DFT results

1. Sc₃B₂N₃ (space group No. 65): r2SCAN mean atomic volume 10 Å^3/atom
2. Cd₄AlPS₄ (space group No. 82): HSE06 calculated band gap Eg 2.1 eV
3. Ba₃AsN (space group No. 194): r2SCAN+rVV10 calculated band gap Eg 1.1 eV
4. Cd₂(BF₄)As (space group No. 19): r2SCAN+rVV10 with independent particles and HSE06's gap, where absorption reaches 1 per μm (remark: by direct transitions alone, 0.18 eV above the indirect gap) absorption onset (α = 1 μm⁻¹) 2.92 eV
5. LiTi₂N₃ (space group No. 71): r2SCAN density ρ 4.31 g/cc, decomposition energy (negative if stable) -18 meV atom⁻¹, cohesive energy (E_coh) 5.83 eV atom⁻¹
6. CaPtGe (space group No. 109): PBEsol E_form -0.9 eV atom⁻¹
7. HfBH (space group R-3m): phonons alone in PBEsol, at 300 K electron λ_mfp(300 K) 34.7 nm
8. Sb₂S₃ (space group No. 11): r2SCAN+rVV10 mean atomic volume 25 Å^3/atom [experiment: Sb2S3 (Pnma): volume 24.41 Å³/atom (diffraction)]